Formula & Symmetry & System & Functional & Remark & Result & measured \\
\hline
Ge2 Si1 & Imm2 & at 2 GPa & PET-MAD-S 1.6 (machine-learned potential) & - & volume 21.3 Å³ per atom & - \\
BiFeO$_{3}$ (bismuth ferrite) & R3c & no spin & DFT-r2SCAN & doubtful: it includes the strain energy of another functional's geometry & energy relative to the ferromagnetic start 893.2 meV per Fe atom & - \\
Ag1 Li2 O4 V1 & P-6m2 & - & DFT-PBEsol & - & density 4.106 g/cm³; mean distance to the nearest neighbour 1.907 Å; lattice constant a 3.428 Å; lattice constant c 9.407 Å; mean distance from the V site to its 5 nearest neighbours 1.893 Å & - \\
In1 N4 Sc2 Y1 & R3m & -0.75% biaxial strain in the (0001) plane & DFT-PBE & - & calculated smallest direct gap 1.511 eV & - \\
C1 Hf1 N2 Ti2 & I4/mmm & - & LAK & doubtful: it includes the strain energy of another functional's geometry & formation energy -1.53 eV per atom & - \\
luzonite-type Ga$_{0.75}$In$_{0.25}$As & - & - & PBE+D3 & - & formation energy -0.32 eV per atom & - \\
C54 titanium disilicide & Fddd & +1.5% uniaxial strain along [010] & DFT-PBEsol & - & longest distance from Si to its first shell of neighbours 2.793 Å; mean transverse strain -0.091 % & - \\
Ca1 Pb2 Si2 Zr1 & Imm2 & - & DFT-PBE & - & volume 25.7 Å³ per atom & - \\
ordered Ba$_{0.5}$Sr$_{0.5}$TiO$_{3}$ & Pmm2 & - & DFT-PBEsol & - & calculated smallest direct gap 2.132 eV & Ba0.5Sr0.5TiO3 (alloy, Pm-3m): smallest direct gap 3.96 eV (film, optical transmittance) \\
Al1 H6 La1 & R-3m & +1% biaxial strain in the (0001) plane & DFT (LDA) & - & lowest optical phonon at the zone centre (negative if imaginary) -195.8 cm⁻¹ & - \\
As2 Cu3 K3 & R-3m & +3% biaxial strain in the (0001) plane, other dimensions held & DFT-PBE & - & calculated band gap 1.29 eV & - \\
Si6 Ta1 Ti1 V1 & P2 & +1% biaxial strain in the (100) plane & DFT-PBEsol & - & volume 13.8 Å³ per atom & - \\